First-principles data

CsCNS in Pnma, No. 62, +1% biaxial strain in the (001) plane | DFT-PBEsol | calculated energy gap: 4.18 eV
Ni2SrAs2 in I4/mmm, No. 139, +3% biaxial strain in the (001) plane, other dimensions held | PET-MAD-S 1.6 (machine-learned potential) | lowest ω_opt(Γ) (< 0 if imaginary): -65.71 1/cm
MnFeNi2 in I-4m2, +3.6% biaxial strain in the (001) plane, other dimensions held | DFT-PBEsol (remark: not the ground state; doubtful) | average DOS within approximately ±0.2 eV of the Fermi level: 0.743 states/eV per atom | spin polarisation near the Fermi level: -31.12 %
AlGa2YN4 in Pm, No. 6 | PBE0@PBE | calculated energy gap: 3.62 eV
Ta2CSi in Pmc21, No. 26 | DFT-r2SCAN | V/N: 14.0 Å^3/atom
NbZrHf2O8 in P-42m, No. 111 | AM05 (remark: doubtful) | average DOS within approximately ±0.4 eV of the Fermi level: 0.335 states/eV per atom
Cs2SiCl2F4 in I4/mmm, -0.5% biaxial strain in the (110) plane | DFT-r2SCAN | lattice strain Δd/d0 of the (110) planes: 0.385 %
Si2GeO6 in C2, No. 5, +3% biaxial strain in the (001) plane, other dimensions held | HSE06@PBE | calculated energy gap: 6.33 eV
Ni3Fe in Fm-3m | DFT-r2SCAN | average vF: 2.618 10⁵ m/s | largest local spin magnetic moment μ_spin: 3.097 Bohr magnetons; vs experiment: Fe0.25Ni0.75 (Pm-3m): ordered moment = 3.1 μB (single crystal, for Fe, 300 K, atomically ordered, neutron scattering)
LiH2OCl in Cmcm, No. 63, +0.75% biaxial strain in the (100) plane | DFT-PBE (remark: doubtful) | hole eff. mass (directional harmonic avg.): 1.728 m_0
2H-SiGe | SevenNet-l3i5 (machine-learned potential) | polycrystalline transverse sound velocity: 3.178 km/s | Debye temperature from elastic constants: 376.3 K
fluorite TiO2 in Fm-3m | DFT-r2SCAN | electron effective mass m*: 0.83 m_0; vs experiment: TiO2 (anatase, I41/amd): electron mass = 1 m_e (smallest effective mass, slightly oxygen-deficient)
Ba2ZrSnO6 in P4/mmm, +3% biaxial strain in the (100) plane | HSE06@PBE | calculated Eg (direct): 3.671 eV; vs experiment: unstrained BaZr0.5Sn0.5O3 (alloy, Pm-3m): band gap = 4.2 eV (UV-vis diffuse reflectance at room temperature)
ZnCdO2 in P4/mmm, No. 123 | DFT-PBE | ΔEf: -1.04 eV/atom
4H-elemental silicon in P63/mmc, No. 194 | CHGNet 0.3.0 (machine-learned potential) | Hill shear modulus: 44.04 GPa | Hill Young's modulus EH: 110.4 GPa | elastic constant C11: 133.9 GPa | elastic constant C12: 48.13 GPa | elastic constant C13: 40.57 GPa | elastic constant C33: 146.6 GPa; vs experiment: Si (Fd-3m): shear modulus = 66.2 GPa, Young's modulus = 162 GPa
GaIn3Se3S, sheet | HSE06@PBE (remark: doubtful) | E_vac − E_CBM: 4.15 eV
CdHgSe2 in P3m1, No. 156 | PET-OMat-S (machine-learned potential) | compression modulus: 42 GPa
rock-salt sodium bromide in Fm-3m, No. 225, +2.4% biaxial strain in the (001) plane, other dimensions held | HSE06@PBE | calculated energy gap: 5.02 eV; vs experiment: unstrained NaBr (Fm-3m): band gap = 7.7 eV (single crystal)
GdPt3 in Pm-3m, on the lattice of GdIr3 | WC | total magnetic moment per atom: 1.76 μB/atom
SnSiO4 in F-43m | DFT-PBEsol | lowest ω_opt(Γ) (< 0 if imaginary): -123.9 1/cm
Ba2PbRuO6 in C2/m | MACE-MPA-0 (machine-learned potential) | Hill shear modulus: 46.67 GPa | Hill Young's modulus EH: 120.5 GPa | isotropic Poisson ratio (VRH): 0.291 | longitudinal sound velocity vl (polycrystalline): 4.637 km/s | polycrystalline transverse sound velocity: 2.515 km/s | Debye temperature from elastic constants: 336.7 K
MgSnSi2O7 in C2 | DFT (LDA) | electron effective mass m*: 0.45 m_0
wurtzite cadmium(II) telluride | DFT-PBEsol | elastic constant C13: 28.21 GPa | elastic constant C33: 71.29 GPa | elastic constant C44: 11.82 GPa | isotropic Poisson ratio (VRH): 0.351 | longitudinal sound velocity vl (polycrystalline): 3.216 km/s | polycrystalline transverse sound velocity: 1.540 km/s; vs experiment: CdTe (F-43m): Poisson's ratio = 0.4, longitudinal speed of sound = 3.08 km/s; CdTe (zincblende, F-43m): transverse speed of sound = 1.7 km/s (300 K)
Sb2S in P4/nmm, on the lattice of Sb2Se | PBE+D3(BJ) | calculated energy gap: 0.00 eV
HgPd5 in P3m1, No. 156, -0.5% biaxial strain in the (11-20) plane | DFT-PBE | strain energy per atom: 0.310 meV atom⁻¹ | mean in-plane normal stress in the tension-positive convention: -0.702 GPa
cubic hafnium(IV) oxide | DFT-PBE (remark: doubtful: it includes the strain energy of another functional's geometry) | ΔEf: -3.53 eV/atom; vs experiment: HfO2 (phase not stated): formation enthalpy = -1113 kJ/mol (298 K)
PbCdTe2 in Imma | DFT-PBEsol | energy relative to the R-3m ordering: 10.67 meV atom⁻¹
W3Ta in Cmmm, No. 65 | EAM (force field) | compression modulus: 277 GPa
VTiNb2O8 in Cm, No. 8, -2.4% biaxial strain in the (001) plane, other dimensions held | DFT-r2SCAN | average DOS within approximately ±0.4 eV of the Fermi level: 0.206 states/eV per atom | spin polarisation near the Fermi level: 55.66 % | largest local spin magnetic moment μ_spin: 1.282 Bohr magnetons
BiCuLi2 in Fm-3m, No. 225, at 8 GPa | DFT-PBEsol | V/N: 14.6 Å^3/atom
Co4WNb in F-43m, No. 216 | AM05 | average DOS within approximately ±0.2 eV of the Fermi level: 1.718 states/eV per atom
Ga2FeGd in Cmmm, No. 65 | PET-OMat-S (machine-learned potential) | Hill shear modulus: 38.11 GPa | Hill Young's modulus EH: 97.33 GPa